First-principles data

Task: estimate the SOGGA result for RbMgAuTe2 [No. 67].
Answer: ΔHf -0.63 eV atom⁻¹

Q: What does HSE06 give for Zr2HfNbSe8 [No. 12]?
A: The near-Fermi-level density of states (DOS, window half-width ≈ 0.4 eV) is 0.296 states/eV per atom.

Q: What does PBEsol give for Ca3Al4Cd2 [No. 189] (remark: doubtful)?
A: The near-Fermi-level density of states (DOS, window half-width ≈ 0.2 eV) is 0.436 states/eV per atom.

Task: estimate the PBEsol+D3 result for ordered Cd0.25Hg0.75Te [No. 38] (strained +5.4% in shear between [001] and [100]).
Answer: lowest optical phonon frequency at Γ (imaginary shown as negative) 15.00 cm-1

Q: What does HISS give for TiCu2Al3 [P4/mmm]?
A: The near-Fermi-level density of states (DOS, window half-width ≈ 0.2 eV) is 0.235 states/eV per atom.

Task: estimate the PBEsol result for ordered Cd0.25Zn0.75Se0.25Te0.75 [No. 160].
Answer: ΔHf -0.45 eV atom⁻¹

Q: What does AM05 give for LuAsTe [No. 129]?
A: The ΔHf is -1.07 eV atom⁻¹.

Q: What does vdW-DF-cx give for CrAu2Pd [No. 123]?
A: The near-Fermi-level density of states (DOS, window half-width ≈ 0.2 eV) is 0.645 states/eV per atom, the average Fermi velocity is 3.262 10⁵ m/s, the spin polarisation near the Fermi level is 85.32 % and the largest on-site spin moment is 3.493 μB.

Q: What does HSE06 give for Ta2Mo2CN3 [No. 6] (remark: doubtful: the k-mesh, or the interpolation on it, may be too coarse)?
A: The near-Fermi-level density of states (DOS, window half-width ≈ 0.2 eV) is 0.193 states/eV per atom.

Q: What does HISS give for ScNbMoGa [No. 99] (biaxially strained by +1% in the (110) plane, cell otherwise fixed)?
A: The near-Fermi-level density of states (DOS, window half-width ≈ 0.2 eV) is 0.439 states/eV per atom, the average Fermi velocity is 4.427 10⁵ m/s, the energy difference ΔE with respect to the unstrained lattice is 2.835 meV per atom and the avg. in-plane stress (+ = tension) is 2.639 GPa.

Q: What does r2SCAN give for GeS2 [No. 122] (+1.2% (110) biaxial strain)?
A: The energy difference ΔE with respect to the unstrained lattice is 1.019 meV per atom and the avg. in-plane stress (+ = tension) is 0.563 GPa.

Task: estimate the r2SCAN result for ZnMoO4 [No. 13] (+1.5% [001] uniaxial strain).
Answer: energy difference ΔE with respect to the unstrained lattice 1.504 meV per atom and σ_uniaxial (tensile > 0) 2.951 GPa

Measurements on ZnO (P63mc) find a highest zone-centre phonon of 552 cm⁻¹ (the silent B1 mode, at 10 K, by inelastic neutron scattering, on a single crystal).
Q: What does PBEsol give for rock-salt ZnO [Fm-3m] (-0.5% uniaxial strain along [111]) (remark: without LO-TO splitting)?
A: The ω_max(Γ) is 238 cm-1.

Q: What does WC give for NbNiGe [P4/nmm] (on the lattice of ZrNiGe)?
A: The near-Fermi-level density of states (DOS, window half-width ≈ 0.2 eV) is 0.872 states/eV per atom.

Task: estimate the HSE06 result for Sc2O [P63mc].
Answer: ΔHf -1.97 eV atom⁻¹

Task: estimate the HISS result for YCuSn [P63mc] (on the lattice of ZrCuSn) (remark: without LO-TO splitting).
Answer: ω_max(Γ) 253 cm-1

Q: What does SevenNet-l3i5 (machine-learned potential) give for TaHf2MoCo2 [No. 42]?
A: The lowest optical phonon frequency at Γ (imaginary shown as negative) is 64.07 cm-1.

Q: What does HSE06 give for AgLiHgSiS4 [I-4]?
A: The lowest optical phonon frequency at Γ (imaginary shown as negative) is 39.56 cm-1.

As measured, Cs2LiLuCl6 (Fm-3m) has a = 10.409 Å (elpasolite).
Q: What does r2SCAN give for Cs2LiLuCl6 [No. 225]?
A: The ρ_calc is 3.895 g/cm3, the average distance from each atom to its closest neighbor is 2.809 Å, the lattice parameter a is 10.40 Å and the ⟨d⟩ from the Lu site to its 6 NNs is 2.588 Å.

Task: estimate the r2SCAN result for Zn2Cd4SeTe5 [No. 156].
Answer: cell volume per atom 31.9 Å^3/atom

Task: estimate the MACE-MPA-0 (machine-learned potential) result for Ti2PtPdIn2 [P-6m2].
Answer: Hill shear modulus 28.27 GPa, E_Hill 78.56 GPa, C11 201.8 GPa, C12 142.3 GPa, C13 62.83 GPa and C33 162.1 GPa

Q: What does r2SCAN give for chalcopyrite AgGaS2 [No. 122] (+0.75% [001] uniaxial strain)?
A: The average strain perpendicular to the loading direction is -0.298 %.

Task: estimate the PBEsol result for Ba3Lu4O9 [No. 146] (-2.4% (10-10) biaxial strain).
Answer: static εr 23.7

Task: estimate the vdW-DF-cx result for BaSi [No. 62].
Answer: near-Fermi-level density of states (DOS, window half-width ≈ 0.4 eV) 0.430 states/eV per atom

Q: What does HSE06 give for NaIrSSe [No. 160]?
A: The calculated minimum vertical band gap is 1.473 eV.

Task: estimate the r2SCAN result for Ti3Co2Ag3 [No. 189].
Answer: lowest optical phonon frequency at Γ (imaginary shown as negative) 77.28 cm-1

Task: estimate the HSE06+D3 result for LaBrI2 [No. 63] (biaxially strained by +3% in the (010) plane, cell otherwise fixed).
Answer: calculated minimum vertical band gap 3.650 eV, energy difference ΔE with respect to the unstrained lattice 13.32 meV per atom and avg. in-plane stress (+ = tension) 1.774 GPa

Q: What does PET-MAD-S 1.6 (machine-learned potential) give for Pb2SrS3 [No. 71]?
A: The ΔHf is -1.31 eV atom⁻¹.

Experimentally, CrSn2 (Fddd) has a volume of 19.68 Å³/atom (diffraction).
Q: What does PBEsol give for CrSn2 [No. 180] (remark: not the ground state)?
A: The cell volume per atom is 19.7 Å^3/atom.

Q: What does PBEsol give for In2SbAsS6 [No. 31] (remark: without LO-TO splitting)?
A: The ω_max(Γ) is 370 cm-1.

Task: estimate the HSE06 result for CrB-type VB (+2.4% (100) biaxial strain) (remark: without LO-TO splitting).
Answer: ω_max(Γ) 721 cm-1

Q: What does DD-RSH-CAM give for Al3Tl2P3S3 [No. 6]?
A: The calculated minimum vertical band gap is 2.231 eV.